First-principles data

Within PET-OMAD-S (machine-learned potential), B2 MgAg [Pm-3m] is found to have a V/N of 17.7 Å^3/atom. Measurements on it find a volume of 17.64 Å³/atom (diffraction).

KLuHf2O6 [#38] (at p = 8 GPa) was studied in DFT (PBEsol), where its V/N equals 12.9 Å^3/atom.

MnFe2Ni5 [#21] was studied in MACE-MPA-0 (machine-learned potential), where its V/N equals 11.5 Å^3/atom.

Within WC, antiperovskite Ca3NBi is found to have a V/N of 22.8 Å^3/atom. As measured, it has a volume of 23.36 Å³/atom (diffraction).

Fe3SO6 [#146] (at p = 10 GPa) was studied in DFT (PBEsol), where its V/N equals 10.1 Å^3/atom.

beta-Sn3N4 [#176] was studied in DFT (PBEsol), where its V/N equals 16.6 Å^3/atom.

Fe5Co2 [#69] was studied in EAM (force field), where its V/N equals 11.5 Å^3/atom.

Within DFT (PBE), Mn2AuZn [#123] (+0.75% strain applied along the [110] axis) (remark: not the ground state) is found to have a V/N of 15.4 Å^3/atom.

Within PET-OMat-S (machine-learned potential), Mg5S3Te2 [I-4m2] is found to have a V/N of 27.1 Å^3/atom.

MgZn3Se4 [#8] was studied in MACE-MPA-0 (machine-learned potential), where its V/N equals 24.6 Å^3/atom.

Within r2SCAN meta-GGA, LuTaO4 [#115] is found to have a V/N of 11.0 Å^3/atom. In the lab, LuTaO4 (P2/c) shows a volume of 11.92 Å³/atom (diffraction).

Within DFT (PBE), ZrO2 [#29] ((001) plane strained biaxially by +1%) is found to have a V/N of 11.8 Å^3/atom. Experimentally, unstrained ZrO2 (Pca21) has a volume of 11.28 Å³/atom (diffraction).

Within MEAM (force field), AlN [P63/mmc] (+0.75% uniaxial strain along [11-20]) is found to have a V/N of 9.0 Å^3/atom. In experiments on unstrained AlN (P63mc), the volume is 10.43 Å³/atom (diffraction).

Within PET-OMat-S (machine-learned potential), SiHfO4 [#125] is found to have a V/N of 9.8 Å^3/atom. In the lab, SiHfO4 (I41/amd) shows a volume of 10.73 Å³/atom (diffraction).

Within DFT-LDA, Re2SSe2Te [#156] is found to have a V/N of 19.4 Å^3/atom.

Within PET-OMat-S (machine-learned potential), MnVO4 [#65] ((001) plane strained biaxially by -1%) is found to have a V/N of 9.9 Å^3/atom.

L1₁-ordered PtCu ((0001) plane strained biaxially by +1%) was studied in DFT-LDA, where its V/N equals 13.2 Å^3/atom.

Sc2InAlO6 [R3] (at 4 GPa) was studied in MACE-MPA-0 (machine-learned potential), where its V/N equals 11.1 Å^3/atom.

Within DFT (PBE), TlFeO3 [R-3c] (-1% biaxial strain in the (10-10) plane) is found to have a V/N of 11.2 Å^3/atom. Measurements on unstrained TlFeO3 (Pnma) find a volume of 11.28 Å³/atom (diffraction).

Within optB88-vdW, ZnIn2S4 [P63mc] (-3% uniaxial strain along [1-100]) is found to have a V/N of 23.6 Å^3/atom. In the lab, unstrained ZnIn2S4 (P63mc) shows a volume of 22.63 Å³/atom (diffraction).

NbRu [P4/mmm] was studied in DFT (PBEsol), where its V/N equals 15.5 Å^3/atom. As measured, it has a volume of 15.21 Å³/atom (diffraction).

SbVTe4 [#31] ((001) plane strained biaxially by -2%) was studied in PBE+D3(BJ), where its V/N equals 26.0 Å^3/atom.

Within BLYP, TiGeSi [#15] ((001) plane strained biaxially by +1.6%) is found to have a V/N of 16.7 Å^3/atom.

Within DFT (PBEsol), KMgAs [#129] is found to have a V/N of 26.3 Å^3/atom.

Mg3As2 [#224] was studied in PBE+D3, where its V/N equals 23.1 Å^3/atom. As measured, Mg3As2 (Pn-3m) has a volume of 22.70 Å³/atom (diffraction).

SnSiO4 [#14] was studied in PET-OMAD-S+D3(BJ) (machine-learned potential), where its V/N equals 9.7 Å^3/atom.

antiperovskite Sc3InC [#221] was studied in RPBE, where its V/N equals 19.4 Å^3/atom.

Within DFT (PBEsol), cubic Laves phase NaAu2 ((001) plane strained biaxially by -1%) is found to have a V/N of 20.0 Å^3/atom. When unstrained NaAu2 (Fd-3m) is measured, the volume is 20.16 Å³/atom (diffraction).

InGaAlAs3 [#156] was studied in optB88-vdW, where its V/N equals 25.8 Å^3/atom.

ZrNbN2 [#187] ((0001) plane strained biaxially by +3%) was studied in SevenNet-l3i5 (machine-learned potential), where its V/N equals 11.9 Å^3/atom.

AlB2-type ThAl2 was studied in r2SCAN meta-GGA, where its V/N equals 23.4 Å^3/atom. Measurements on it find a volume of 23.13 Å³/atom (diffraction).

Sn [Pm-3m] was studied in PBEsol+D3(BJ), where its V/N equals 26.7 Å^3/atom. Experimentally, Sn (I41/amd) has a volume of 27.05 Å³/atom (diffraction).